## zinc telluride, (1 1 0) slab, 12.7 Å thin film
HSE06@PBE results
calculated minimum direct band gap: 2.731 eV
expt.: bulk ZnTe (F-43m): band gap 2.26 eV

## GaInAsBi (space group R3m), (11-20) surface, 8.9 Å film
GGA-PBEsol results
calculated minimum direct band gap: 0.554 eV

## orthorhombic zirconium germanate (space group Cmmm)
GGA-PBEsol results
calculated minimum direct band gap: 1.361 eV

## trigonal Se1 Te1 Zn2 (space group P3m1), (11$\bar{2}$0) slab, 6.3 Å thin film
HSE06@PBE results
calculated minimum direct band gap: 2.843 eV
expt.: bulk ZnSe0.5Te0.5 (alloy, F-43m): band gap 2.3 eV

## Cd2AsBr (space group P3m1), (11-20) surface, 6.2 Å film
GGA-PBE results
calculated minimum direct band gap: 0.450 eV

## AlSc2N3 (space group Immm), (001) surface, 18.5 Å film
AM05 results
calculated minimum direct band gap: 0.657 eV

## orthorhombic Cd1 Mg1 O4 Zn2 (space group Amm2)
HSE results
calculated minimum direct band gap: 2.283 eV

## tetragonal Ag1 Br1 Cl3 Li3 (space group I4mm)
revPBE results
calculated minimum direct band gap: 3.353 eV

## tetragonal Ba2 Te3 (space group I4$_1$md), (1 1 0) slab, 4.7 Å thin film
HSE results
calculated minimum direct band gap: 2.051 eV

## rhombohedral Mo1 Se1 Te1 (space group R3m), 2D sheet, layer number N = 1
PBE+D3(BJ) results
calculated minimum direct band gap: 1.384 eV

## orthorhombic gallium niobate (space group Cmmm), (0 1 0) slab, 13.4 Å thin film
GGA-PBEsol results
calculated minimum direct band gap: 1.889 eV

## trigonal Al1 Ca1 Cu1 Sb2 (space group P3m1), (11$\bar{2}$0) slab, 8.8 Å thin film
GGA-PBEsol results
calculated minimum direct band gap: 0.695 eV